DFT results

compound & space group & case & experiment & functional & remark & result \\
\hline
YScAl$_4$N$_6$ & Cm, #8 & - & - & PBEsol0 & - & calculated width of the largest electronic gap close to E$_F$ 4.528 eV; calculated E$_{LUMO}$ − E$_{HOMO}$ 4.528 eV \\
Y$_5$Sc$_3$In$_4$N$_{12}$ & I$\bar{4}$m2, #119 & - & - & MACE-MPA-0+D3(BJ) (machine-learned potential) & - & polycrystalline transverse sound velocity 4.316 km s⁻¹; Debye temperature (elastic) 602.9 K \\
WMoSeTe$_3$ & P3m1, #156 & - & - & HSE06@PBE & doubtful: the step to a band edge, which was taken from another method's bands, may not hold here & calculated width of the largest electronic gap close to E$_F$ 1.089 eV; calculated E$_{LUMO}$ − E$_{HOMO}$ 1.089 eV \\
(11$\bar{2}$0) AlBN$_2$ surface & P3m1, #156 & 7.1 Å film & - & WC & - & calculated smallest direct gap 2.534 eV \\
In$_4$P$_2$AsSb & R3m, #160 & Ge atom occupying an In lattice site ($\mathrm{Ge_{In}}$) (next to 3 P and 1 Sb), 1 in 16 & - & LDA & doubtful & net magnetic moment of the simulation cell (spin only) 0.198 μ_B; highest spin magnetic moment among all atomic sites 0.032 μ_B \\
ZrTiS$_3$Se & P3m1, #156 & I atom occupying a Se lattice site ($\mathrm{I_{Se}}$), 1 in 4 & - & PET-OMat-S+D3(BJ) (machine-learned potential) & - & substitution energy E$_{sub}$ -0.29 eV \\
BiSb$_3$Te$_6$ & Cm, #8 & two-dimensional (2D) nanosheet, 3 layers & - & r²SCAN & doubtful & electron affinity 4.25 eV \\
WMoS$_4$ & C2/m, #12 & - & - & PBE+D3(BJ) & - & formation enthalpy -0.99 eV per atom \\
SnSSe & - & two-dimensional (2D) nanosheet & - & PBEsol & - & a-axis length 3.720 Å; ⟨d$_{NN}$⟩ 2.623 Å; vertical height h between the lowest and highest atoms 3.061 Å; average distance d$_{avg}$ from Sn to the 6 nearest atoms 2.638 Å \\
SnSiO$_4$ & C222$_1$, #20 & Cl atom occupying an O lattice site ($\mathrm{Cl_{O}}$) (site 2 of 2), 6.25% Cl & - & PBE0@PBE & - & calculated E$_{LUMO}$ − E$_{HOMO}$ 2.192 eV; net magnetic moment of the simulation cell (spin only) 1 μ_B; highest spin magnetic moment among all atomic sites 0.251 μ_B \\
alpha-MoSi2 & I4/mmm & (001) surface, 3.9 Å film & - & rVV10 & - & density of states within about 0.2 eV of the Fermi energy 1.264 states/eV per atom \\
TaNbVN3 & Amm2 & neutral V vacancy, 30-atom cell, from the pure elements & - & PET-OMat-S (machine-learned potential) & - & defect formation enthalpy ΔH$_f$ 3.25 eV \\
zinc silicon nitride (ZnSiN$_2$) & P3m1, #156 & (11$\bar{2}$0) surface plane, 6.1 Å film & - & PBE0@PBE & - & calculated smallest direct gap 3.405 eV \\
tantalum pentoxide (Ta$_2$O$_5$) & Pmmn, #59 & - & Ta2O5 (Pmmm): volume 12.73 Å³/atom (diffraction) & SevenNet-l3i5 (machine-learned potential) & - & V/N 14.2 A^3/atom \\
1T-TiTe2 & P-3m1 & neutral Ti vacancy, 27-atom cell, Te-rich & - & vdW-DF-cx & doubtful: it includes the strain energy of another functional's geometry & defect formation enthalpy ΔH$_f$ 1.22 eV \\
MgGaAlO$_4$ & Imma, #74 & - & - & PBE & - & a-axis length 5.832 Å; lattice constant b 5.913 Å; lattice parameter c 8.333 Å \\